r2SCAN run on TaAg₃Zn₂ (P4/mmm) finished: ρ_0λ along c = 15.81 10⁻¹⁶ Ω m²
HISS run on CdIr2Sn2 (P-3m1), +2% biaxial strain in the (0001) plane finished: cell volume per atom = 19.5 Å^3/atom
PBEsol run on ScHf3C2S2 (P3m1) finished: cell volume per atom = 14.6 Å^3/atom
HSE06 run on TaVIr2 (I-4m2) finished: elastic Debye temperature θ_D = 302.0 K
PBEsol run on trigonal BaSi2 (P-3m1), -0.75% biaxial strain in the (11-20) plane finished: intrinsic resistivity at 300 K = 26.4 μΩ-cm
HSE06 run on CuNbO₃ (C2/m), biaxially strained by +1% in the (001) plane finished: longest center-to-vertex distance in the Nb coordination polyhedron = 2.200 Å, out-of-plane strain ε_⊥ for the (001) orientation = -0.407 %
r2SCAN run on Hf3NbCN3 (P4/mmm) finished: mass density = 12.24 g/cc, avg. NN distance r_NN = 2.222 Å, a-axis lattice constant = 3.192 Å, lattice constant c = 9.088 Å, avg. NN distance at the Nb site (6 neighbors) = 2.276 Å
HSE06+D3(BJ) run on ScGaTe₃ (Cmc2₁) finished: theoretical energy gap = 0.82 eV
r²SCAN+D3(BJ) run on Ba₂Zn₂O₂SeTe (P3m1) finished: cell volume per atom = 24.1 Å^3/atom
PBEsol run on ordered In₀.₆Ga₀.₄P (R3m) finished: hole conductivity effective mass (directional harmonic mean) = 0.152 m_e, isotropic shear modulus μ (Hill approximation) = 37.76 GPa, Hill Young's modulus E_H = 96.39 GPa, elastic stiffness c11 = 126.7 GPa, elastic stiffness c12 = 45.16 GPa
r2SCAN run on BaAgGa₃ (I4mm), biaxially strained by +0.8% in the (001) plane (remark: without LO-TO splitting) finished: ω_max(Γ) = 164 cm^-1
HSE06 run on SrCu₂SiS₄ (I4̄2m), biaxially strained by +2.4% in the (001) plane finished: theoretical E_g (direct) = 2.379 eV, elastic strain energy = 5.228 meV atom⁻¹, ⟨σ_∥⟩ (tension positive) = 1.832 GPa [experiment: unstrained SrCu2SiS4 (P31): smallest direct gap = 3.4 eV (powder, diffuse reflectance)]
r2SCAN run on AgHfZn₄ (P6/mmm), at the lattice parameters of MgHfZn₄ finished: avg. NN distance r_NN = 2.632 Å, avg. NN distance at the Ag site (14 neighbors) = 2.965 Å
HSE06 run on Ba2ZrMnO6 (Fm-3m) (remark: not the ground state) finished: theoretical energy gap = 3.06 eV
LAK run on Nb2AsP (Imm2) finished: cell volume per atom = 17.4 Å^3/atom
PBEsol run on YScCTe (P6₃mc) finished: DOS within ~0.2 eV of E_F = 0.273 states/eV per atom, isotropic shear modulus μ (Hill approximation) = 58.77 GPa, Hill Young's modulus E_H = 147.3 GPa, elastic stiffness c11 = 159.9 GPa, elastic stiffness c12 = 55.86 GPa, elastic stiffness c13 = 72.01 GPa
LDA run on FrRbKNaOBr₂ (Imm2) (remark: doubtful) finished: hole conductivity effective mass (directional harmonic mean) = 1.798 m_e
WC run on NaMnSb (P4/nmm) finished: maximum spin magnetic moment on a single atom = 3.923 μ_B [experiment: ordered moment = 4.08 μB (PbFCl type, for Mn, extrapolated to 0 K)]
PBEsol+DMFT run on MoAlN₂ (P3m1) finished: maximum PM-phase persistent d-shell moment = 0.285 μ_B, largest unscreened (instantaneous) d-shell local moment = 1.787 μ_B, ratio of the quasiparticle effective mass to the band mass = 1.177
r2SCAN run on Nb2VFe3Ir3Ni3 (P-1) (remark: doubtful) finished: mass density = 12.21 g/cc, avg. NN distance r_NN = 2.612 Å, a-axis lattice constant = 5.293 Å, b-axis lattice constant = 5.293 Å, lattice constant c = 6.481 Å, mean V–neighbor distance (12 nearest neighbors) = 2.627 Å
r2SCAN run on zirconium orthogermanate (I4₁/a) finished: ε(0) = 17.1
r2SCAN run on CaBeSi (F-43m) finished: E_f = 0.05 eV/atom
LDA run on Mn₂AlGe (I4mm) finished: frequency of the lowest Γ-point optical mode (negative values denote imaginary frequencies) = 113.8 cm^-1
DD-RSH-CAM run on In₂LuAlS₆ (R3), at the lattice parameters of Y₂LuAlS₆ finished: theoretical energy gap = 2.39 eV
PBEsol run on ordered Sc₀.₅In₀.₂₅Al₀.₂₅N (R3̄m), uniaxially strained by +2% along [0001], zero transverse strain finished: elastic strain energy = 5.533 meV atom⁻¹, σ (uniaxial, tension positive) = 8.257 GPa
PBEsol run on Ta3Zr5 (P4/mmm) (remark: without LO-TO splitting) finished: ω_max(Γ) = 178 cm^-1
PBEsol run on ScZr₂AgCu₂Al₃ (Amm2) finished: E_f = -0.41 eV/atom
r2SCAN run on Ba2YTaO6 (C2/m) finished: theoretical energy gap = 4.07 eV [experiment: Ba2YTaO6 (Fm-3m): band gap = 4.6 eV (powder, diffuse reflectance)]
LDA (VWN) run on CdI2-type hafnium(IV) sulfide finished: theoretical energy gap = 0.86 eV [experiment: band gap = 1.99 eV (1T, CdI2-type, 300 K, optical absorption)]
LDA run on V₄CrFe (P4/mmm) finished: cell volume per atom = 11.7 Å^3/atom
HSE06 run on GeTe (Cmc21), on the lattice of SiTe finished: theoretical energy gap = 0.00 eV [experiment: unstrained GeTe (amorphous): optical gap = 0.52 eV (298 K, photon energy where absorption coefficient is 100 cm-1)]
r²SCAN+SOC run on Cu₂InBTe₂Se₂ (P1) finished: theoretical energy gap = 0.84 eV